Computed values

| formula | space group | case | functional | remark | result | measured |
|---|---|---|---|---|---|---|
| triclinic AlPS2Se2 | P1 | - | DFT-PBEsol | - | mean electron mass 0.64 m_e | - |
| monoclinic Mo2Ru7Co3 | Pm | - | SevenNet-0 (machine-learned potential) | - | volume 13.5 Å³/atom | - |
| monoclinic Ta2O5 | C2/m | uniaxial strain ε = -1.2% along [100] | DD-r²SCANH | - | calculated smallest direct gap 5.866 eV | unstrained Ta2O5 (Amm2): band gap = 4.0 eV (powder, diffuse reflectance) |
| orthorhombic MgHg2Zn3Te6 | Pmm2 | 2 GPa | hybrid DFT (HSE06) | - | volume 30.5 Å³/atom | - |
| tetragonal CoNi2Cu2Al5 | P4mm | - | DFT (LDA) | - | density of states within about 0.2 eV of the Fermi level 0.386 states/eV per atom; spin polarisation near the Fermi level -3.25 %; largest spin moment on one atom 0.357 μB | - |
| SnHfWS6 | P3m1 | - | rMS-RPBEl | doubtful: it includes the strain energy of another functional's geometry | energy of formation -0.64 eV/atom | - |
| monoclinic La2Si2O7 | C2/m | - | MACE-MPA-0 (machine-learned potential) | - | shear modulus (Hill average) 28.56 GPa; Young's modulus (Hill average) 78.99 GPa; Poisson's ratio (Hill average) 0.383; longitudinal speed of sound in a polycrystal 5.782 km/s; transverse speed of sound in a polycrystal 2.520 km/s; elastic Debye temperature 343.8 K | - |
| tetragonal In4N2AsSb | P-4m2 | uniaxial strain ε = +0.5% along [100] | PET-OMat-S (machine-learned potential) | - | energy relative to the unstrained cell 0.132 meV/atom; uniaxial stress, positive in tension 0.329 GPa | - |
| KLiTeBr4Cl2 | C2 | - | DFT-PBEsol | doubtful | hole mass (harmonic mean over directions) 4.092 m_e | - |
| cubic MnAl | Pm-3m | ε_biax = +1% in the (110) plane | DFT-PBEsol | - | density of states within about 0.2 eV of the Fermi level 1.038 states/eV per atom; mean Fermi velocity 2.609 10⁵ m/s; spin polarisation near the Fermi level -81.07 %; largest spin moment on one atom 1.829 μB; energy relative to the unstrained cell 2.206 meV/atom; mean in-plane stress, positive in tension 2.760 GPa | unstrained MnAl (τ, P4/mmm): ordered moment = 1.94 μB (for Mn) |
| monoclinic Pt2FeNi2Si2 | C2/m | ferromagnetic alignment | DFT (r2SCAN) | - | net moment 0.40 μB/atom | - |
| hexagonal Ti2S | P63/mmc | lattice parameters set to Ti2Se values | hybrid DFT (HSE06) | - | bulk modulus 99 GPa | - |